crystal  space group  method  remark  highest zone-center phonon frequency [cm-1]  observed
orthoferrite FeYO$_3$  -  PET-OMat, harmonic, on a structure that the potential relaxed and DFT didn't  without LO-TO splitting  617  -
olivine-type NiLiPO$_4$  -  r2SCAN+U, harmonic  without LO-TO splitting  1139  -
BiTeI  P3m1, #156  BLYP  it relaxed far from the starting structure; without LO-TO splitting  135  highest zone-centre phonon = 150 cm⁻¹ (trigonal layered ambient-pressure phase, single crystal, polarised Raman spectroscopy)
GaSb  -  BEEF-vdW  without LO-TO splitting  205  highest zone-centre phonon = 226 cm⁻¹ (by Raman scattering, on a bulk sample)
zinc blende CuCl  F$\bar{4}$3m, #216  B3LYP  without LO-TO splitting  124  highest zone-centre phonon = 166 cm⁻¹ (4.2 K, inelastic neutron scattering)
rhombohedral Bi2Te3  R-3m  r2SCANh  without LO-TO splitting  148  highest zone-centre phonon = 138.7 cm⁻¹ (rhombohedral tetradymite-type, single crystal, 15 K, polarized Raman)
diamond cubic Sn  -  rVV10  without LO-TO splitting  170  Sn (diamond cubic (alpha-Sn), Fd-3m): highest zone-centre phonon = 198 cm⁻¹ (film, 300 K, Raman spectroscopy)
rock salt AgBr  Fm$\bar{3}$m, #225  BLYP  without LO-TO splitting  50  highest zone-centre phonon = 79 cm⁻¹ (290 K, far-infrared reflection)